DFT results

[MS0] ordered Sn₀.₅Ge₀.₅S₀.₂₅Te₀.₇₅ [R3m]: computed widest gap near the Fermi level = 0.397 eV, computed gap between filled and empty levels = 0.397 eV
[r2SCAN+D3(BJ)] 2H-tungsten(IV) selenide, lithium incorporated on the tungsten sublattice, site fraction 1/18 (remark: doubtful: the moment doesn't fit the electron count, so bands are partly filled on this k-mesh): computed widest gap near the Fermi level = 0.293 eV, computed gap between filled and empty levels = 0.000 eV; vs experiment: undoped WSe2 (P63/mmc): band gap = 1.2 eV (indirect)
[DFT (LDA)] ordered CsCl₀.₇₅Br₀.₂₅ [Pm3̄m], neutral chlorine vacancy defect, 32-atom supercell (remark: doubtful: the moment doesn't fit the electron count, so bands are partly filled on this k-mesh): computed widest gap near the Fermi level = 3.855 eV, computed gap between filled and empty levels = 0.000 eV
[DFT-HSE06] SnGe₃Si₁₀ [Cm]: computed widest gap near the Fermi level = 0.815 eV, computed gap between filled and empty levels = 0.815 eV
[DFT-HSE06] AuAgS₂ [P2₁/c]: computed widest gap near the Fermi level = 0.872 eV, computed gap between filled and empty levels = 0.872 eV
[MS-B86bl] ordered ZnSn₀.₅Si₀.₅N₂ [Pmn2₁], germanium incorporated on the silicon sublattice, site fraction 1/4: computed widest gap near the Fermi level = 1.196 eV, computed gap between filled and empty levels = 1.196 eV
[DFT-r2SCAN] ordered Cs₀.₅Rb₀.₅CaBi [P4mm], neutral interstitial bismuth, 24-atom supercell: computed widest gap near the Fermi level = 0.383 eV, computed gap between filled and empty levels = 0.000 eV
[DFT-HSE06] ordered Sc₀.₂₅Ga₀.₅Al₀.₂₅N [P4̄m2], neutral antisite scandium on the aluminum sublattice, 32-atom supercell: computed widest gap near the Fermi level = 3.638 eV, computed gap between filled and empty levels = 3.638 eV
[DFT-HSE06] CaTi2O4-type magnesium chromite, sulfur incorporated on the oxygen sublattice (next to 3 Cr and 2 Mg), site fraction 1/24 (remark: not the ground state): computed widest gap near the Fermi level = 3.288 eV, computed gap between filled and empty levels = 3.288 eV, net spin moment of the cell = 36 μB, largest spin moment on one atom = 2.606 μB; vs experiment: MgCr2O4 (Fd-3m): optical gap = 1.95 eV (nanostructure, diffuse reflectance)
[DFT-HSE06] Bi₂AgO₃F [P2₁/m], neutral bismuth vacancy defect (next to 5 O), 28-atom supercell: computed widest gap near the Fermi level = 2.188 eV, computed gap between filled and empty levels = 0.000 eV
[DFT-PBEsol] monoclinic zirconium(IV) oxide [P2₁/c], ruthenium incorporated on the zirconium sublattice, 12.5% Ru substitution (remark: doubtful): computed widest gap near the Fermi level = 1.168 eV; vs experiment: undoped ZrO2 (P21/c): band gap = 5.5 eV
[HISS] Ti₃GeO₈ [Cmmm]: computed widest gap near the Fermi level = 3.907 eV, computed gap between filled and empty levels = 3.907 eV